First-principles data

- AlGa2Li3S5O (Cm): PBE+D3(BJ) (remark: doubtful: it includes the strain energy of another functional's geometry) mixing energy relative to Li3Ga2AlO6 and Li3Ga2AlS6 in the C2/m structure 76.55 meV per atom
- HfTiSi4 (Amm2): PET-OMat-S (machine-learned potential) Voigt–Reuss–Hill shear modulus 88.53 GPa, Young's modulus E in the Hill approximation 215.7 GPa
- NbScN2Br2 (Pmm2), freestanding sheet, 2 layers: HSE06 hybrid DFT (remark: doubtful) ionization potential 7.63 eV
- SiP2 (Pbam): HSE06 hybrid DFT computed VBM–CBM gap 1.28 eV [measured: optical gap 1.89 eV (300 K, optical absorption)]
- NiSi2 (I4/mcm), neutral C in an interstitial position (C_i), under +0.8% of biaxial strain in the (001) plane, 24-atom cell, Si-rich: DFT (PBEsol) formation energy E_f 2.04 eV
- Sn2ZnNi (P-3m1), (10-10)-oriented surface, 7.3 Å film: DFT-LDA work function 4.46 eV
- NbVCN (P3m1), (11-20)-oriented surface, 4.3 Å film: DFT (PBEsol) average distance from each atom to its closest neighbor 1.983 angstrom, film thickness t from the outermost nuclear positions 2.856 angstrom, shortest nearest-neighbor distance 1.892 angstrom
- GeBiSbTe4 (R3m): GLLB-SC hole effective mass (harmonic mean over directions) 0.080 mₑ